{"compound": "titanium monoxide(10-10) slab", "space_group": "P-62m, hexagonal", "system": "slab thickness = 7.3 Å", "method": "LDA", "work function φ [eV]": 3.54, "lab value": "TiO (phase not stated): work function = 4.7 eV (photoemission spectroscopy)"}
{"compound": "ordered Cd0.8Zn0.2S0.4Se0.6(100) slab", "space_group": "Imm2, orthorhombic", "system": "slab thickness = 8.3 Å", "method": "optB88-vdW", "remark": "doubtful: it includes the strain energy of another functional's geometry", "surface energy [J/m^2]": 0.47}
{"compound": "Co4 Cu1 Fe3 Mn4 Ni4", "space_group": "I4mm, tetragonal", "method": "PET-OMat-S (machine-learned potential)", "cell volume per atom [Å³/atom]": 11.8}
{"compound": "ordered In0.5Ga0.5Se", "space_group": "Pm, monoclinic", "system": "nanosheet, 1 layer thick", "method": "PBE+D3(BJ)", "cleavage energy [J/m^2]": 0.31}
{"compound": "ordered W0.5Mo0.5(010) slab", "space_group": "Cmmm, orthorhombic", "system": "slab thickness = 11.1 Å", "method": "LDA (VWN)", "remark": "doubtful: it includes the strain energy of another functional's geometry", "surface energy [J/m^2]": 3.43}
{"compound": "Ag6 K1 Se4 Tl1", "space_group": "Cm, monoclinic", "method": "r2SCAN", "cell volume per atom [Å³/atom]": 24.1}
{"compound": "MnVC2", "space_group": "P-6m2", "system": "neutral V vacancy, 36-atom cell, from the pure elements", "method": "optB88-vdW", "remark": "doubtful: it includes the strain energy of another functional's geometry", "defect formation enthalpy ΔH_f [eV]": 3.95}
{"compound": "B2 cobalt aluminide(110) slab", "system": "slab thickness = 6.0 Å", "method": "revPBE", "remark": "doubtful: it includes the strain energy of another functional's geometry", "surface energy [J/m^2]": 2.03}
{"compound": "magnesium metagermanate", "space_group": "R32, rhombohedral", "method": "PBE", "remark": "doubtful", "reciprocal of the direction-averaged inverse hole effective mass [m₀]": 2.510}
{"compound": "Mg2ZnS3", "space_group": "Immm", "system": "Au substituting for Zn, 1 in 5", "method": "revPBE+D3", "remark": "doubtful: it includes the strain energy of another functional's geometry", "substitution energy E_sub [eV]": 1.96}
{"compound": "Hf1 Mo1 N2(11-20) slab", "space_group": "P-6m2, hexagonal", "system": "slab thickness = 7.3 Å", "method": "PBEsol", "work function φ [eV]": 4.10}
{"compound": "ordered Ga0.5Al0.5P", "space_group": "P-4m2, tetragonal", "method": "PBE", "elastic constant C44 [GPa]": 62.00, "Voigt-Reuss-Hill Poisson ratio ν_VRH": 0.246, "aggregate compressional wave velocity V_P [km s⁻¹]": 6.780, "polycrystalline transverse sound velocity [km s⁻¹]": 3.937, "Debye temperature derived from elastic moduli [K]": 472.2}
{"compound": "Ge1 Pd1 Pt3 Si3", "space_group": "Pm, monoclinic", "system": "neutral platinum-on-palladium antisite defect (PtPd), 32-atom simulation cell", "method": "PBEsol", "avg. 1NN radial relaxation around the defect (+ outward, − inward) [angstrom]": 0.008, "maximum change in position of a host atom [angstrom]": 0.044}
{"compound": "Ba1 Mn2 Sb2", "space_group": "I4/mmm, tetragonal", "method": "PBE", "remark": "not the ground state", "near-Fermi-level density of states (DOS, window half-width ≈ 0.4 eV) [states/eV per atom]": 0.855, "DOS spin polarization near E_F [%]": -32.38, "largest local spin magnetic moment μ_spin [Bohr magnetons]": 3.422, "lab value": "ordered moment = 3.83 μB (tetragonal ThCr2Si2-type, single crystal, for Mn, 6 K, single-crystal neutron diffraction)"}
{"compound": "lanthanum yttrium oxide(11-20) slab", "space_group": "P3m1, trigonal", "system": "slab thickness = 5.7 Å", "method": "PBE", "valence band maximum below the vacuum level [eV]": 3.84}
{"compound": "NiSi", "system": "(100) film, about 10 Å thick", "method": "PBE", "work function φ [eV]": 4.82}
{"compound": "Al3 Cu2(0001) slab", "space_group": "P-3m1, trigonal", "system": "slab thickness = 15.0 Å", "method": "LDA", "remark": "doubtful", "near-Fermi-level density of states (DOS, window half-width ≈ 0.2 eV) [states/eV per atom]": 0.306}
{"compound": "monoclinic Ga2S3", "space_group": "Cc", "system": "(010) surface, 9.8 Å film", "method": "HSE06@PBE", "computed electronic band gap [eV]": 2.81, "lab value": "bulk Ga2S3 (monoclinic, Cc): band gap = 3.05 eV (single crystal, 300 K, thermoreflectance)"}
{"compound": "vanadium(III) oxychloride", "system": "nanosheet", "method": "PBEsol", "work function φ [eV]": 5.21}
{"compound": "Al6 Ga1", "space_group": "C2/m, monoclinic", "system": "neutral gallium-on-aluminum antisite defect (GaAl) (next to 10 Al and 2 Ga), 35-atom simulation cell, Al-rich chemical potentials", "method": "PBEsol", "defect formation enthalpy ΔH_f [eV]": 0.04}
{"compound": "rhombohedral germanium selenide", "system": "nanosheet, 1 layer thick", "method": "LDA", "remark": "doubtful", "valence band maximum below the vacuum level [eV]": 6.10, "lab value": "GeSe (orthorhombic (GeS-type, Pnma)): ionisation energy = 5.47 eV (photoemission)"}
{"compound": "CsGaS2-mC16(001) slab", "system": "slab thickness = 8.3 Å", "method": "PBE", "surface energy [J/m^2]": 0.36}
{"compound": "Pd1 Pt1 Si2(010) slab", "space_group": "Pmc2_1, orthorhombic", "system": "slab thickness = 18.0 Å", "method": "PBEsol", "near-Fermi-level density of states (DOS, window half-width ≈ 0.2 eV) [states/eV per atom]": 0.434}
{"compound": "delta-molybdenum mononitride", "space_group": "P6_3mc, hexagonal", "system": "neutral molybdenum-site vacancy (VMo) (site 2 of 2), 32-atom simulation cell, N-rich chemical potentials", "method": "MACE-MPA-0 (machine-learned potential)", "defect formation enthalpy ΔH_f [eV]": 0.20}
{"compound": "Bi2Te3", "space_group": "R-3m", "method": "r2SCAN+D3(BJ)", "remark": "doubtful: it includes the strain energy of another functional's geometry", "formation enthalpy [eV per atom]": -0.25, "lab value": "formation enthalpy = -77.4 kJ/mol (298 K)"}
{"compound": "InGaAl2N4", "space_group": "P-42m", "system": "Mg substituting for In, 1 in 4", "method": "r2SCAN", "remark": "doubtful: it includes the strain energy of another functional's geometry", "substitution energy E_sub [eV]": -0.09}
{"compound": "Co1 Cu2", "space_group": "Fm-3m, cubic", "method": "MACE-MPA-0 (machine-learned potential)", "remark": "without LO-TO splitting", "highest phonon wavenumber at q = 0 (without LO–TO splitting) [cm⁻¹]": 227}
{"compound": "ordered W0.25Mo0.75Te2", "space_group": "Pmm2, orthorhombic", "method": "rev-vdW-DF2", "computed maximum bandgap in the neighbourhood of the Fermi energy [eV]": 0.728, "computed electronic gap between occupied and empty levels [eV]": 0.728}
{"compound": "alpha-cristobalite GeO2", "space_group": "P41212", "system": "(001) surface, 7.2 Å film", "method": "PBE+D3(BJ)", "remark": "doubtful: it includes the strain energy of another functional's geometry", "surface energy [J/m^2]": 1.51}
{"compound": "wurtzite boron phosphide(11-20) slab", "space_group": "P6_3mc, hexagonal", "system": "slab thickness = 7.9 Å", "method": "r2SCAN", "valence band maximum below the vacuum level [eV]": 5.85}
{"compound": "ordered In0.5Ga0.5S", "space_group": "R3m, rhombohedral", "system": "nanosheet, 2-layer slab", "method": "LDA", "computed smallest valence-to-conduction band gap at the same k-point [eV]": 1.596}
{"compound": "NbMo", "space_group": "I41/amd", "system": "(110) surface, 9.0 Å film", "method": "optB88-vdW", "work function φ [eV]": 4.59}